Compound; Space group; Functional; Remark; Result; lab value
TiSn₂S₅Se; P3m1, #156; PBE+D3(BJ); -; single-crystal elastic constant C44 12.30 GPa; -
K₂La₂V₃O₁₀; I4/mmm, #139; CHGNet 0.3.0 (machine-learned potential); -; "single-crystal elastic constant C44 17.87 GPa; ν_VRH 0.325; vL (polycrystal) 4.671 km s⁻¹; aggregate shear-wave velocity VS 2.376 km s⁻¹; θD from the mean sound velocity 334.4 K"; -
L21 MnRh₂Ti; -; GGA-PBEsol; -; "single-crystal elastic constant C44 107.5 GPa; largest local spin magnetic moment μ_spin 3.658 Bohr magnetons; ν_VRH 0.324; vL (polycrystal) 5.871 km s⁻¹; aggregate shear-wave velocity VS 2.995 km s⁻¹; θD from the mean sound velocity 415.4 K"; -
YScGaN3; P3m1; SevenNet-l3i5 (machine-learned potential); -; "single-crystal elastic constant C44 77.07 GPa; ν_VRH 0.324; vL (polycrystal) 7.126 km s⁻¹; aggregate shear-wave velocity VS 3.639 km s⁻¹; θD from the mean sound velocity 529.2 K"; -
Mg₂CdZn₃O₆; P3m1, #156; MACE-MPA-0 (machine-learned potential); -; single-crystal elastic constant C44 29.11 GPa; -
KIn₂CAs; P4mm, #99; PET-OMat-S (machine-learned potential); -; "single-crystal elastic constant C44 4.40 GPa; ν_VRH 0.373"; -
Cu₃NbSe₃S; R3m, #160; PET-OMat-S (machine-learned potential); -; "single-crystal elastic constant C44 27.32 GPa; ν_VRH 0.237; vL (polycrystal) 3.614 km s⁻¹; aggregate shear-wave velocity VS 2.121 km s⁻¹; θD from the mean sound velocity 247.8 K"; -
In₄P₂AsSb; P-42m, #111; PBE+D3(BJ); doubtful; "single-crystal elastic constant C44 30.66 GPa; ν_VRH 0.317; empirical Vickers hardness estimate 3.367 GPa; vL (polycrystal) 4.031 km s⁻¹; aggregate shear-wave velocity VS 2.085 km s⁻¹; θD from the mean sound velocity 226.1 K"; -
In₂Ga₂N₃F₃; R3, #146; PET-MAD-S 1.6 (machine-learned potential); -; "single-crystal elastic constant C44 23.95 GPa; ν_VRH 0.288; vL (polycrystal) 5.233 km s⁻¹; aggregate shear-wave velocity VS 2.854 km s⁻¹; θD from the mean sound velocity 396.9 K"; -
NbP (niobium phosphide); P-6m2, #187; PET-OMat-S (machine-learned potential); -; "single-crystal elastic constant C44 174.1 GPa; ν_VRH 0.239; vL (polycrystal) 7.303 km s⁻¹; aggregate shear-wave velocity VS 4.275 km s⁻¹; θD from the mean sound velocity 557.6 K"; -
Ba2CoTaO6; P4/mmm; SevenNet-l3i5 (machine-learned potential); -; "single-crystal elastic constant C44 78.02 GPa; ν_VRH 0.256; vL (polycrystal) 5.303 km s⁻¹; aggregate shear-wave velocity VS 3.038 km s⁻¹; θD from the mean sound velocity 418.8 K"; -
HfVGe2; R-3m; PET-OMat-S (machine-learned potential); -; "single-crystal elastic constant C44 83.88 GPa; ν_VRH 0.384; vL (polycrystal) 4.468 km s⁻¹; aggregate shear-wave velocity VS 1.942 km s⁻¹; θD from the mean sound velocity 250.3 K"; -
NbAs (niobium arsenide); I4₁md, #109; GGA-PBEsol; -; "single-crystal elastic constant C44 92.67 GPa; ν_VRH 0.271; vL (polycrystal) 6.120 km s⁻¹; aggregate shear-wave velocity VS 3.429 km s⁻¹; θD from the mean sound velocity 440.6 K"; Debye temperature 450 K (Weyl semimetal phase, single crystal, calorimetric, thermal relaxation calorimetry)
face-centered cubic gold; -; GGA-PBE; -; "single-crystal elastic constant C44 27.75 GPa; ν_VRH 0.434; vL (polycrystal) 3.023 km s⁻¹; aggregate shear-wave velocity VS 1.035 km s⁻¹; θD from the mean sound velocity 133.2 K"; C44 42 GPa (fcc, 298 K), Poisson's ratio 0.44 (293 K), longitudinal speed of sound 3.24 km/s (polycrystal, 295 K), transverse speed of sound 1.2 km/s (approximate), Debye temperature 170 K (fcc, 298 K)
SrCdSnH2; P3m1; GGA-PBEsol; -; single-crystal elastic constant C44 30.50 GPa; -
Ga₂NP; P3m1, #156; MACE-MPA-0 (machine-learned potential); -; "single-crystal elastic constant C44 31.28 GPa; ν_VRH 0.273; empirical Vickers hardness estimate 5.460 GPa; vL (polycrystal) 4.931 km s⁻¹; aggregate shear-wave velocity VS 2.757 km s⁻¹; θD from the mean sound velocity 361.9 K"; -